Within r2SCAN+rVV10, HfGeTe3 (space group Pnma, No. 62) is found to have a shear modulus of 14 GPa and a Young's modulus of 36 GPa.
Within r2SCAN meta-GGA, Hf3Pd4Ge4 (space group Immm, No. 71) is found to have an energy of formation of -0.69 eV per atom.
SrAlSiN3 (space group Cc) was studied in G0W0 with the Bethe-Salpeter equation (from r2SCAN), where its theoretical optical gap by G0W0 and the Bethe-Salpeter equation equals 4.85 eV, its energy of the lowest direct exciton by G0W0 and the Bethe-Salpeter equation equals 4.95 eV and its theoretical binding energy of the exciton that the optical gap counts equals 0.45 eV.
a (11-20)-oriented Ca2Cu3SbO6 surface (space group R-3c, No. 167) was studied in r2SCAN meta-GGA, where its ionization potential equals 4.84 eV.
a (0001)-oriented Au2Al3 surface (space group P-3m1, No. 164) was studied in r2SCAN meta-GGA, where its work function equals 4.42 eV.
Within r2SCAN, for the best-conducting or the mean polarisation, Nb5Bi (space group P42/mmc) (remark: above a zero of ε1 at 0.52 eV that is too damped to count) is found to have an energy of the lowest plasmon for the best-conducting or the mean polarisation of 19.96 eV.
CuAlGeTe4 (space group I-4, No. 82) was studied in r2SCAN meta-GGA, where its lattice thermal conductivity along a at 300 K by the Boltzmann equation in r2SCAN equals 5.31 W/(m K), its lattice thermal conductivity along b at 300 K by the Boltzmann equation in r2SCAN equals 5.31 W/(m K), its lattice thermal conductivity along c at 300 K by the Boltzmann equation in r2SCAN equals 5.14 W/(m K), its free path beyond which half of the heat is carried at 300 K by the Boltzmann equation in r2SCAN equals 89.3 nm, its mean lattice thermal conductivity with one isotope of each element at 300 K by the Boltzmann equation in r2SCAN equals 5.37 W/(m K) and its share of the heat-carrying phonons' scattering that is by four-phonon collisions at 300 K by the Boltzmann equation in r2SCAN equals 8.3 %.
Within r2SCAN meta-GGA, Ru2TcGa (space group Fm-3m) is found to have a volume of 14.1 Å³ per atom.
The (210) surface of LiRu2Si (space group Fm-3m) was studied in r2SCAN meta-GGA, where its surface energy equals 1.90 J/m².
AgInTeSe (space group I2_12_12_1, No. 24) was studied in AMSET without the carriers' screening of phonons (r2SCAN's bands fitted to HSE06's, with spin-orbit coupling), where its mobility of electrons at 600 K by AMSET equals 369 cm²/(V s), its Seebeck coefficient with 10¹⁹ electrons per cm³ at 600 K by AMSET equals -125 μV/K, its mobility of electrons at 600 K by AMSET along the second-best axis equals 376 cm²/(V s), its rate at which polar phonons scatter electrons in the pure crystal at 600 K equals 39.7 per ps, its share of polar phonons in the pure crystal's scattering of electrons at 600 K equals 94 % and its conductivity with 10¹⁹ electrons per cm³ at 600 K by AMSET equals 370 S/cm.
Within r2SCAN meta-GGA, BaNb7O9 (space group P4/mmm, No. 123) is found to have a logarithmic mean energy of the phonons that couple in r2SCAN of 27.8 meV and a product of λ and the phonons' mean square energy in r2SCAN of 351 meV².
Within r2SCAN meta-GGA, alpha-AgSbS2 (space group C2/c) is found to have an electronic permittivity by r2SCAN of 9.25.
Sr-hardystonite (Sr2ZnSi2O7) was studied in r2SCAN0, where its static permittivity equals 7.8. In experiments on Sr2ZnSi2O7 (P-421m), the static permittivity is 8.4 (polycrystal, microwave measurement).
FeN3O3Cl (space group P6_3mc, No. 186) was studied in r2SCAN+U+rVV10, where its theoretical band gap equals 0.88 eV.
Pt3Cd2In2 (space group R-3m, No. 166) was studied in Ziman's formula (on r2SCAN's electron-phonon coupling, with PBEsol's spin-orbit correction), where its rise of the phonon-limited resistivity with temperature at 300 K in r2SCAN, with any correction for spin-orbit coupling equals 0.343 % per K.
Within r2SCAN meta-GGA, PbZr2O6 (space group P-31m, No. 162) is found to have a theoretical band gap of 1.83 eV.